According to PBEsol+D3(BJ), trigonal ordered Mg0.5Cd0.5S0.5Te0.5 [#156] (+1% uniaxial strain along [0001]) has a cell volume per atom of 28 Å^3/atom.

At the PBEsol level, orthorhombic TaMg3N3 [#63] (+2% biaxial strain in the (100) plane, other dimensions held) shows a strain energy of 6.504 meV atom⁻¹ and an average in-plane normal stress (+ tensile, − compressive) of 3.785 GPa.

At the r²SCAN level, tetragonal WGeSi [#123] shows a resistivity ρ at 300 K of 17 μΩ·cm.

At the MS1 level, monoclinic Nb2Mg2S7 [#12] shows a heat of formation of -1.0 eV/atom.

According to HSE06, tetragonal Ca2Sb [#129] has a heat of formation of -0.9 eV/atom.

At the r²SCAN level, hexagonal GaInZn4O7 [#194] (-2.4% biaxial strain in the (11-20) plane) shows a static εr of 10.

According to DD-RSH-CAM, RbLiBr2 [Immm] (at 4.5 GPa) has a theoretical smallest direct gap of 7.373 eV.

At the PBEsol level, tetragonal Al5LaY4 [#123] shows a theoretical band gap Eg of 0.0 eV.

At the PBEsol+D3 level, Zn3Te2Cl2 [I213] (remark: without LO-TO splitting) shows a highest phonon wavenumber at q = 0 (without LO–TO splitting) of 258 cm^-1.

According to r²SCAN+D3(BJ), rhombohedral Cu3Pt2 [#166] (+2.4% biaxial strain in the (0001) plane, other dimensions held) has a density of states within about 0.2 eV of the Fermi energy of 0.378 states/eV per atom, a strain energy of 22.14 meV atom⁻¹ and an average in-plane normal stress (+ tensile, − compressive) of 10.56 GPa.

According to r²SCAN, scheelite-type ZrGeO4 has a static εr of 17.

According to PET-OMAD-S (machine-learned potential), tetragonal GaAlBaTe4 [#111] has a cell volume per atom of 34 Å^3/atom.

At the PBEsol level, Cd4AsP7 [P2] (remark: doubtful) shows a static εr of 16.

At the HISS level, hexagonal PdYP [#194] (+3% biaxial strain in the (0001) plane) shows a theoretical band gap Eg of 0.0 eV.

At the HSE06 level, NiAs-type TiSe [P63/mmc] (+1% biaxial strain in the (11-20) plane) (remark: without LO-TO splitting) shows a highest phonon wavenumber at q = 0 (without LO–TO splitting) of 273 cm^-1.

According to PET-OMat-S (machine-learned potential), NaLi2AsBr6 [R-3] has a cell volume per atom of 28 Å^3/atom.

At the HSE06 level, hexagonal SnAuHf4N2 [#187] shows a density of states within about 0.2 eV of the Fermi energy of 0.297 states/eV per atom.

At the r²SCAN level, monoclinic ordered Cs2SiAs0.5P1.5 [#8] shows an average high-frequency dielectric constant of 5.200 and a mean long-wavelength refractive index of 2.280.

According to r²SCAN, zinc-blende AlAs [F-43m] (remark: without LO-TO splitting) has a highest phonon wavenumber at q = 0 (without LO–TO splitting) of 358 cm^-1. Experiment gives it a highest zone-centre phonon of 363 cm⁻¹ (zinc blende, Raman).

At the r²SCAN+D3(BJ) level, monoclinic ordered AlSeCl0.5Br0.5 [#8] (on the lattice of Al2Te2ClBr) shows a lowest optical phonon frequency at Γ (imaginary shown as negative) of 44.05 cm^-1.

According to rev-vdW-DF2, tetragonal GaLiS2 [#122] has a lowest optical phonon frequency at Γ (imaginary shown as negative) of 100.2 cm^-1.

At the PBEsol level, Co5Al4Ge [P4/mmm] (+1% uniaxial strain along [001], other dimensions held) shows a total magnetic moment per atom of 0.1 Bohr magnetons per atom.

At the PBEsol level, CdZnSe2 [P63mc] shows a theoretical band gap Eg of 0.6 eV. Measurements on CdZnSe2 (alloy, F-43m) find a band gap of 2.1 eV (experimental value quoted from Adachi's 2009 compilation).

According to PET-OMat-S (machine-learned potential), rhombohedral MgSrSe2 [#166] has a modulus of rigidity (Hill average) of 26.71 GPa, a VRH Young's modulus of 67.72 GPa, an elastic constant C11 of 80.06 GPa, an elastic constant C12 of 34.28 GPa, an elastic constant C13 of 30.39 GPa and an elastic constant C33 of 87.29 GPa.

According to SCAN+rVV10, TiAu2 [I4/mmm] has a cell volume per atom of 16 Å^3/atom. Experimentally, it has a volume of 16.74 Å³/atom (diffraction).

At the MACE-MPA-0 (machine-learned potential) level, MgY3O [Pm-3m] shows a bulk elastic modulus of 73 GPa.

At the PBEsol level, CuBS2 [I-42d] (+3% biaxial strain in the (110) plane, other dimensions held) shows a static εr of 10.

At the GW (G₀W₀@HSE06) level, TaRhGe [F-43m] shows a theoretical band gap Eg of 1.4 eV.

According to r²SCAN, rhombohedral ordered Cd0.8Zn0.2Se0.4Te0.6 [#160] has a conduction-band effective mass of 0.10 m_0.

At the r²SCAN level, hexagonal Cu2AsTe [#187] shows an ab-plane ρ × λ of 9.802 10⁻¹⁶ Ω m² and an out-of-plane (c-axis) ρλ product of 7.036 10⁻¹⁶ Ω m².

According to EAM (force field), orthorhombic AgCo2Zr2 [#71] (on the lattice of Zr2Co2Cu) (remark: without LO-TO splitting) has a highest phonon wavenumber at q = 0 (without LO–TO splitting) of 360 cm^-1.

At the PET-OMat-S (machine-learned potential) level, CoNi2Ge3 [P4/mmm] shows a cell volume per atom of 13 Å^3/atom.